Compound	Space group	Case	Theory	Remark	Result	experimental value
SnSSe	P63mc	sheet, 4 layers	r2SCAN+rVV10	-	computed band gap 0.72 eV	SnSSe (alloy, P-3m1): band gap = 1.59 eV (nanostructure, diffuse reflectance)
trigonal SnReS3Se	P3m1	Sn-site W, 1 of 4 replaced	MACE-MPA-0 (machine-learned potential)	doubtful: it includes the strain energy of another functional's geometry	substitution energy -1.16 eV	-